HSE06 predicts that Hf₂TaTiO₈ [Pm] has a largest local magnetic moment (spin contribution) of 0.682 Bohr magnetons.

PBEsol gives MnVO₃ [R-3] a largest local magnetic moment (spin contribution) of 3.946 Bohr magnetons.

PBE0 gives Mn₂P₂S₃Se₃ [Cm] a largest local magnetic moment (spin contribution) of 4.445 Bohr magnetons. Experimentally, MnPS1.5Se1.5 (alloy, layered rhombohedral, MnPSe3 type, R-3) has an ordered moment of 4.37 μB (for Mn, 15 K, neutron magnetic PDF).

PBEsol predicts that Na₄Mn₄PAs₃ [P4mm] ((100) biaxial strain, ε = +1.6%) has a largest local magnetic moment (spin contribution) of 3.323 Bohr magnetons, a strain energy per atom of 2.664 meV/atom and a mean in-plane normal stress in the tension-positive convention of 1.482 GPa.

PBEsol predicts that orthorhombic chromium vanadate has a largest local magnetic moment (spin contribution) of 2.707 Bohr magnetons. In experiments on it, the ordered moment is 2.1 μB (powder, for Cr, 4.2 K, low-resolution neutron diffraction).

PBE+U predicts that Fe₆HgO₈ [Fm-3m] has a largest local magnetic moment (spin contribution) of 3.620 Bohr magnetons.

PBE+U predicts that NaFeBO₃ [C2/c] has a largest local magnetic moment (spin contribution) of 3.750 Bohr magnetons.

r2SCAN gives MnWO3F2 [Cmcm] a largest local magnetic moment (spin contribution) of 4.580 Bohr magnetons.

PBE gives sodium ferrate [Cmcm] (ferromagnetic (001) planes stacked antiferromagnetically) a largest local magnetic moment (spin contribution) of 1.230 Bohr magnetons and an energy relative to the ferromagnetically initialized state of -11.11 meV per Fe atom.

LDA+U gives chromium niobate [I-4m2] (+1% biaxial (110) strain at constant perpendicular cell length) a largest local magnetic moment (spin contribution) of 2.966 Bohr magnetons.

r2SCAN predicts that H₄MnO₂Br₂ [C2/m] (remark: not the ground state) has a largest local magnetic moment (spin contribution) of 4.543 Bohr magnetons.

PW91 gives EuCdZnP₂ [P3m1] (+3% biaxial (11-20) strain at constant perpendicular cell length) a largest local magnetic moment (spin contribution) of 6.754 Bohr magnetons.